DFT results

## Hf₅Te₄ (I4/m)
r²SCAN+rVV10 results
DOS within ~0.4 eV of E_F: 0.550 states/eV per atom

## MnPtCo2Ni4B8 (Cm)
PBEsol results
volume: 8 Å³/atom

## Ge₃OZr₅ (P6₃/mcm), neutral oxygen vacancy, relative to the pure elements, supercell of 36 atoms
SevenNet-0 (machine-learned potential) results
defect formation enthalpy ΔH_f: 5.0 eV

## GePdZr (Pnma), germanium-site aluminum, sublattice concentration 1/8
HSE06 results
theoretical HOMO-LUMO gap: 0.000 eV

## Al₂InP₂Sb (I4̄m2)
PBEsol results
formation energy per atom: -0.3 eV/atom

## MoNbW₄ (C2/m)
PBEsol results
remark: without LO-TO splitting
highest Γ-point phonon frequency: 272 cm⁻¹

## Ca₄CuGa (I422), neutral copper vacancy, relative to the pure elements, supercell of 24 atoms
AM05 results
remark: doubtful: it includes the strain energy of another functional's geometry
defect formation enthalpy ΔH_f: 0.2 eV

## Cd₃Mg₂S₄Te (R3m)
PET-OMat-S (machine-learned potential) results
bulk modulus B_0: 48 GPa

## tetrataenite (FeNi), (110)-oriented surface, 3.5 Å thick layer
PBEsol results
magnetic moment: 1.8 Bohr magnetons per atom

## AuCaSi₃Sr (Fmmm)
r²SCAN results
lattice constant a: 8.293 Å
b: 9.058 Å
unit-cell edge length c: 14.35 Å

## Sr5Ge2Sb (Fmmm), neutral Sr vacancy (9-fold site), 32-atom cell, from the pure elements
PET-OMat-S (machine-learned potential) results
defect formation enthalpy ΔH_f: 1.4 eV

## BiGdPd, thin film exposing the (110) face, t ≈ 12 Å, outermost Gd atoms replaced with Y
PBEsol results
average nearest-neighbor distance ⟨d_NN⟩: 2.805 Å
out-of-plane distance between the outermost atoms: 9.747 Å
nearest-neighbor distance between a substituted site and the rest of the film: 2.798 Å

## Hf2ZrPt2Se10 (Cm)
PET-MAD-S 1.6+D3(BJ) (machine-learned potential) results
formation energy per atom: -1.1 eV/atom

## Al₅BaZn₂ (Immm)
PET-MAD-S 1.6 (machine-learned potential) results
polycrystalline shear modulus in the Voigt-Reuss-Hill approximation: 40.21 GPa
Young's modulus (Voigt–Reuss–Hill average): 99.53 GPa
ν_H: 0.237
longitudinal wave velocity of the polycrystalline aggregate: 5.265 km s⁻¹
transverse wave speed c_T in a polycrystalline solid: 3.089 km s⁻¹
elastic-constant Debye temperature T_D: 376.6 K

## CHfNTa (112̄0) surface (P3m1), 6.2 Å thick layer
r²SCAN results
surface formation energy: 3.2 J m-2

## BS₉Zn₈ (Cm), near configuration
HSEsol results
theoretical widest band gap in the vicinity of the Fermi level: 2.760 eV
theoretical HOMO-LUMO gap: 0.111 eV

## CdMg₄Mn₃S₄Te₄ (Cm)
HSE06 results
theoretical E_g: 2.4 eV

## CoNiSi₂V₂ (112̄0) surface (R3̄m), 5.7 Å thick layer
PBEsol results
magnetic moment: 0.4 Bohr magnetons per atom

## Au₃Ba₂GeZn₄ (P4̄m2)
PET-OMAD-S (machine-learned potential) results
polycrystalline shear modulus in the Voigt-Reuss-Hill approximation: 16.22 GPa
Young's modulus (Voigt–Reuss–Hill average): 44.81 GPa
elastic modulus C11: 92.89 GPa
elastic modulus C12: 32.93 GPa
elastic modulus C13: 59.51 GPa
elastic modulus C33: 85.21 GPa

## Nb2IrCo3 (P63/mmc), (10-10) surface, 8.2 Å film
HSE06 results
DOS within ~0.2 eV of E_F: 0.655 states/eV per atom

## rubidium tellurate (I4/mmm), neutral argon at an interstitial site, relative to the pure elements, supercell of 35 atoms
r²SCAN+D3(BJ) results
defect formation enthalpy ΔH_f: 3.4 eV

## AgCd2GaO4 (I-42m)
LDA results
remark: doubtful: the average over energy may be far from the value at the Fermi level itself, and can even change the other way
DOS within ~0.4 eV of E_F: 0.260 states/eV per atom

## CaMg₂S₃ (Immm)
r²SCAN results
theoretical widest band gap in the vicinity of the Fermi level: 3.546 eV
theoretical HOMO-LUMO gap: 3.546 eV

## HfNb3CN2 (Imm2)
r²SCAN results
DOS within ~0.2 eV of E_F: 0.422 states/eV per atom

## F₆GaIn (P3̄1c), neutral gallium-on-indium antisite defect, relative to the pure elements, supercell of 48 atoms
PET-OMat-S (machine-learned potential) results
defect formation enthalpy ΔH_f: 0.0 eV

## In2Ga3Sb5 (F222), Se substituting for Sb (next to 4 In and 2 Sb), 1 in 15
r²SCAN+rVV10 results
substitutional energy: -0.8 eV

## W5RuIr4 (P4/mmm), (101) surface, 10.9 Å film
HSE06 results
DOS within ~0.2 eV of E_F: 0.569 states/eV per atom

## Ni₅Ta (C2/m)
EAM (force field) results
volume: 12 Å³/atom

## β-arsenic tritelluride, 2D sheet, 3 ML
HSE06+D3 results
theoretical E_g: 0.6 eV
experiment: bulk As2Te3 (C2/m): band gap 0.43 eV

## As₄Cd₂Ge (Pnma)
LDA+U results
remark: doubtful
theoretical HOMO-LUMO gap: 0.000 eV

## thortveitite-type calcium pyroarsenate, arsenic-site germanium, sublattice concentration 1/6
PBEsol results
remark: doubtful: two programs disagree under PBEsol
substitutional energy: 1.1 eV

## B2 RuV
HSEsol results
DOS within ~0.4 eV of E_F: 1.124 states/eV per atom